| formula | space group | system | lab value | method | remark | result |
|---|---|---|---|---|---|---|
| CsCl-type CaPd | Pm-3m, #221 | - | - | LDA | - | electronic density of states near the Fermi level (within about 0.2 eV) 0.388 states/eV per atom; polarization-averaged intraband plasma energy 4.700 eV; (ρλ)_avg over directions 16.46 10⁻¹⁶ Ω m² |
| WC | F-43m, #216 | - | WC (P-6m2): formation enthalpy -38 kJ/mol (298 K) | LDA | - | formation enthalpy 0.52 eV per atom |
| Co3Ru3Ni2 | Pmm2, #25 | - | - | PET-OMat-S (machine-learned potential) | without LO-TO splitting | maximum zone-center phonon frequency (no LO-TO splitting) 255 cm⁻¹ |
| Ba2ZrSnO6 | P4/mmm | +0.5% biaxial strain in the (001) plane | - | rigid-ion Morse (force field) | - | volume 14.5 A^3/atom |
| HgLiTe | Pnma | - | - | PBEsol | - | formation enthalpy -0.45 eV per atom |
| PbCaTiSnO6 | F-43m, #216 | on the lattice of PbCaHfSnO6 | - | HSE06 | - | calculated smallest direct gap 4.250 eV |
| Ta5MoC6 | C2/m, #12 | at 10 GPa | - | PBEsol | - | length of lattice vector a 16.11 Å; unit cell dimension b 3.103 Å; lattice parameter c 5.370 Å; D_calc 14.07 g/cm3; average distance from each atom to its closest neighbor 2.187 Å; min. Mo–1NN distance 2.188 Å |
| Pb3HfTi2O9 | Cmmm, #65 | - | - | SevenNet-l3i5+D3(BJ) (machine-learned potential) | - | lowest zone-center optical phonon frequency (negative if imaginary) -178.2 cm⁻¹ |
| wurtzite InN | P63mc, #186 | - | volume 15.39 Å³/atom (diffraction) | PBE | - | volume 16.3 A^3/atom |
| NbMoCo4 | F-43m, #216 | -3.6% biaxial strain in the (001) plane | - | PBEsol | - | volume 11.5 A^3/atom |
| SrGdCuO4 | I4mm, #107 | - | - | PBEsol | - | total magnetic moment per atom 1.00 μB per atom |
| NbMoS4 | - | sheet, +1.5% uniaxial strain in its plane, at right angles to a shortest lattice vector | - | PET-MAD-S 1.6 (machine-learned potential) | - | total energy per atom referenced to zero strain 1.886 meV per atom; 2D uniaxial stress σ (positive in tension) 1.304 N/m |
| Ir2Ni6GeSi7 | Pm | +0.5% biaxial strain in the (001) plane | - | PBEsol | - | electronic density of states near the Fermi level (within about 0.4 eV) 0.269 states/eV per atom; total energy per atom referenced to zero strain 0.567 meV per atom; average in-plane normal stress (+ tensile, − compressive) 1.442 GPa |
| Zr2CrSi6 | C222, #21 | -1.2% biaxial strain in the (100) plane | - | PBE | - | electronic density of states near the Fermi level (within about 0.2 eV) 0.324 states/eV per atom; total energy per atom referenced to zero strain 4.622 meV per atom; average in-plane normal stress (+ tensile, − compressive) -4.201 GPa |
| 24R-SiC | R3m | +4.5% shear strain between [1-100] and [0001] | - | Tersoff (force field) | - | total energy per atom referenced to zero strain 12.23 meV per atom; stress in shear 8.900 GPa |
| ordered In0.75Ga0.25Se0.5S0.5 | P3m1, #156 | +4.5% biaxial strain in the (0001) plane, other dimensions held | - | PBE+D3(BJ) | doubtful: the gap is so narrow that the bands may be crossed or inverted | calculated band-gap energy 0.14 eV |
| InGaAsSb | R3m | -3% biaxial strain in the (0001) plane | - | PBE+D3(BJ) | - | electronic density of states near the Fermi level (within about 0.2 eV) 0.148 states/eV per atom; total energy per atom referenced to zero strain 16.27 meV per atom; average in-plane normal stress (+ tensile, − compressive) -3.013 GPa |
| TaW | Cmmm, #65 | -3.6% biaxial strain in the (100) plane | - | EAM (force field) | - | lowest zone-center optical phonon frequency (negative if imaginary) 103.7 cm⁻¹ |
| ordered K0.5Li0.5HTe | Pm, #6 | - | - | MS2 | - | calculated smallest direct gap 2.784 eV |
| ordered W0.5Mo0.5S0.25Se1.75 | P3m1, #156 | -0.8% biaxial strain in the (0001) plane | - | PBE+D3(BJ) | - | calculated band-gap energy 0.58 eV |
| CoIr2 | P-3m1, #164 | +3% biaxial strain in the (0001) plane, other dimensions held | - | r2SCAN | - | electronic density of states near the Fermi level (within about 0.2 eV) 1.047 states/eV per atom; mean Fermi velocity ⟨v_F⟩ 4.459 10⁵ m/s; spin polarization near E_F -22.25 %; maximum local spin moment 1.912 μ_B |
| Zr2TiSiO8 | Cmmm, #65 | -1% uniaxial strain along [100] | - | rigid-ion Morse (force field) | - | total energy per atom referenced to zero strain 1.061 meV per atom; longitudinal stress in uniaxial tension (+) or compression (−) -3.113 GPa |
| LiFeBiNbO6 | Pm | on the lattice of LiScBiNbO6 | - | PBEsol | - | electronic density of states near the Fermi level (within about 0.2 eV) 0.154 states/eV per atom; spin polarization near E_F -44.67 %; maximum local spin moment 3.845 μ_B |
| PdNiSi2 | Pmm2, #25 | - | - | PET-OMat-S (machine-learned potential) | doubtful | formation enthalpy -0.45 eV per atom |